Simulation summary

compound & symmetry & system & theory & bulk modulus [GPa] & measured \\
\hline
cesium nickel chloride & P6$_3$/mmc, no. 194 & - & r²SCAN+rVV10 & 23 & bulk modulus = 22 GPa (295 K, from ultrasonic elastic constants) \\
Ni$_2$Ga & P6$_3$/mmc, no. 194 & spin polarization neglected & DFT-r2SCAN & 188 & - \\
sodium hydrosulfide & P2$_1$/m, no. 11 & - & DFT-r2SCAN & 23 & - \\
NaTl$_2$YF$_6$ & Fm-3m, no. 225 & - & DFT-PBE & 30 & - \\